MS2 gives Ti6Ga2BC (space group Fm-3m) a computed energy gap of 0.00 eV. HSE03 predicts that GaAl₂N₃ (space group P6₃mc) (+1% biaxial (0001) strain at constant perpendicular cell length) has a computed energy gap of 4.22 eV. In experiments on GaAl2N3 (alloy, P63mc), the band gap is 4.87 eV (film, optical transmittance and reflectance). HSE06 hybrid DFT gives cesium (space group R3̄m) a computed energy gap of 0.00 eV. Experiment gives Cs (phase not stated) a band gap of 0 eV (metallic, no gap). HSE06 hybrid DFT predicts that MgAlGaSnAs₄ (space group I4̄) (3 GPa) has a computed energy gap of 1.79 eV. rVV10 predicts that PtTa₂S₄Se₂ (space group C2/m) has a computed energy gap of 0.00 eV. HSE06 hybrid DFT gives Nb₅MoC₃N₃ (space group P3m1) a computed energy gap of 0.00 eV. HSE06 hybrid DFT predicts that antifluorite magnesium silicide (+2% biaxial (111) strain at constant perpendicular cell length) has a computed energy gap of 0.54 eV. In the lab, unstrained Mg2Si (Fm-3m) shows a band gap of 0.77 eV (extrapolated to 0 K). SCAN predicts that TlCu₂InCl₆ (space group R3̄) (2 GPa) has a computed energy gap of 1.81 eV. HSE06+D3 gives YHAt₂ (space group P6₃/mmc) a computed energy gap of 3.27 eV. HSE06 hybrid DFT predicts that TiTaNb2N4 (space group P4mm) has a computed energy gap of 0.00 eV. r2SCAN meta-GGA gives MgCu₂SnTe₄ (space group I4̄2m) a computed energy gap of 0.38 eV. sX-LDA predicts that chalcostibite CuSbS2 (space group Pnma) (at 4 GPa) has a computed energy gap of 1.52 eV. As measured, CuSbS2 (Pnma) has a band gap of 1.5 eV (direct, p-type). DD-r2SCANH gives half-Heusler LiCaP a computed energy gap of 3.02 eV. GGA-PBEsol predicts that V₂MoIr (space group P4/mmm) has a computed energy gap of 0.00 eV. HSE06 hybrid DFT predicts that rhombohedral LN (space group R3c) (applied [0001]–[11̄00] shear of +1.2%) has a computed energy gap of 5.03 eV. Measurements on unstrained LiNbO3 (R3c) find an optical gap of 3.78 eV (single crystal, indirect, non-reduced crystal, optical absorption). r2SCAN-L predicts that Ti4AlC2S (space group P-6m2) has a computed energy gap of 0.00 eV.